## murdochite-type Ni6MnO8 (Fm-3m), N substituting for O (6-fold site), 6.25% N
GGA-PBE results
remark: not the ground state
a: 8.332 Å
average bond length at the dopant site (6 nearest neighbors): 1.990 Å
atomic volume change ΔΩ/Ω_0: -2.196 %

## HfZr2Ti2N5 (C2/m)
r2SCAN meta-GGA results
a: 10.46 Å
length of lattice vector b: 3.145 Å
c lattice constant: 7.710 Å

## Li2PNO6 (R32, No. 155), Zn on the Li site (ZnLi), substituted fraction x = 1/8
GGA-PBE results
a: 4.923 Å
c lattice constant: 15.63 Å
average bond length at the dopant site (6 nearest neighbors): 2.161 Å
atomic volume change ΔΩ/Ω_0: -0.748 %

## NiSiAs (F-43m, No. 216), Ga on the Si site (GaSi), substituted fraction x = 1/8
GGA-PBEsol results
a: 5.633 Å
average bond length at the dopant site (4 nearest neighbors): 2.500 Å
atomic volume change ΔΩ/Ω_0: 0.325 %

## SrAg2Si2 (I4/mmm, No. 139), Sn on the Si site (SnSi), substituted fraction x = 1/10
GGA-PBE results
a: 4.452 Å
c lattice constant: 10.63 Å
⟨d_NN⟩ at the dopant site: 2.602 Å
atomic volume change ΔΩ/Ω_0: 2.733 %

## In3NPAs (P3m1)
GGA-PBEsol results
a: 3.982 Å
c lattice constant: 9.935 Å

## PtPdTe2Se2 (Pm, No. 6)
r2SCAN meta-GGA results
a: 5.178 Å
length of lattice vector b: 3.916 Å
c lattice constant: 6.800 Å

## ordered MgS0.875Se0.125 (P3m1, No. 156)
GGA-PBEsol results
a: 4.033 Å
c lattice constant: 26.08 Å

## NiGa2S4, free-standing 2D crystal
r2SCAN meta-GGA results
a: 3.626 Å
thickness excluding van der Waals radii: 8.836 Å

## ordered Al0.75Ga0.25N (Pm-3m, No. 221), Sn on the Ga site (SnGa), substituted fraction x = 1/4
GGA-PBEsol results
a: 4.150 Å
average bond length at the dopant site (6 nearest neighbors): 2.136 Å
atomic volume change ΔΩ/Ω_0: 4.112 %

## bromellite (BeO)
GGA-PBE results
a: 2.713 Å
c lattice constant: 4.407 Å
mass density: 2.956 g/cm³
average nearest-neighbor distance ⟨d_NN⟩: 1.657 Å
Be–neighbour distance averaged over the 4 closest atoms: 1.659 Å
expt.: a = 2.69, c = 4.39 Å (wurtzite, 293 K), density 3000 kg/m³, or 3 g/cm³ (300 K)

## ordered WS0.75SeTe0.25 (P3m1, No. 156), As on the Se site (AsSe) (site 3 of 4), substituted fraction x = 1/12
r2SCAN+D3(BJ) results
a: 3.278 Å
c lattice constant: 25.82 Å
average bond length at the dopant site (3 nearest neighbors): 2.523 Å
atomic volume change ΔΩ/Ω_0: -0.254 %

## Si5C3Ge2 (Cm), Bi substituting for Si (site 5 of 5), 1 in 15
r2SCAN meta-GGA results
a: 12.19 Å
length of lattice vector b: 3.150 Å
c lattice constant: 8.760 Å
⟨d_NN⟩ at the dopant site: 2.385 Å
atomic volume change ΔΩ/Ω_0: 2.519 %

## LiSbSn2O6 (R3), In substituting for Sn (site 1 of 2), 1 in 6
GGA-PBE results
a: 5.584 Å
c lattice constant: 14.32 Å
average bond length at the dopant site (6 nearest neighbors): 2.231 Å
atomic volume change ΔΩ/Ω_0: -0.629 %

## BiIr2NbS8, sheet
r2SCAN meta-GGA results
a: 3.577 Å
length of lattice vector b: 12.08 Å
thickness excluding van der Waals radii: 3.195 Å

## GaBSb2 (P3m1)
GGA-PBEsol results
a: 3.970 Å
c lattice constant: 6.703 Å
mass density: 5.882 g/cm³
average nearest-neighbor distance ⟨d_NN⟩: 2.380 Å
shortest interatomic distance d_min: 2.293 Å

## Ca3GeO (Imma, No. 74)
GGA-PBEsol results
a: 6.608 Å
length of lattice vector b: 9.348 Å
c lattice constant: 6.635 Å
expt.: a = 6.676, b = 9.441, c = 6.676 Å (single crystal, 100 K, single-crystal XRD, on the paper's own axes)

## Pb2SnS2Te (P3m1, No. 156)
GGA-PBE results
a: 4.335 Å
c lattice constant: 10.73 Å

## Ga2AlP3 (Imm2)
GGA-PBEsol results
a: 3.854 Å
length of lattice vector b: 11.56 Å
c lattice constant: 5.446 Å
mass density: 3.550 g/cm³
average nearest-neighbor distance ⟨d_NN⟩: 2.357 Å
shortest interatomic distance d_min: 2.355 Å

## As2Se3, free-standing 2D crystal
GGA-PBEsol results
a: 4.126 Å
length of lattice vector b: 12.01 Å
thickness excluding van der Waals radii: 2.942 Å

## Co2CuAl, (001) surface slab, ~8 Å thick, indexed on the ordered crystal's axes
GGA-PBEsol results
a: 5.003 Å
length of lattice vector b: 5.003 Å
average nearest-neighbor distance ⟨d_NN⟩: 2.408 Å
thickness excluding van der Waals radii: 6.726 Å

## pyrophanite (MnTiO3) (R-3, No. 148)
GGA-PBE results
a: 5.142 Å
c lattice constant: 14.33 Å
expt.: a = 5.155, c = 14.18 Å (pyrophanite, ilmenite type, 298 K, X-ray diffraction)

## ordered PbTe0.5S0.5 (R-3m, No. 166), (0001) biaxial strain ε = -1.5% (a {111} plane of the underlying cubic structure)
GGA-PBE results
a: 4.371 Å
c lattice constant: 22.15 Å

## SbSeI (Pnma, No. 62), Mg on the Sb site (MgSb), dopant: Mg, 12.5%
PBE+D3(BJ) results
a: 8.694 Å
length of lattice vector b: 4.048 Å
c lattice constant: 10.43 Å
average bond length at the dopant site (5 nearest neighbors): 2.768 Å
atomic volume change ΔΩ/Ω_0: -0.415 %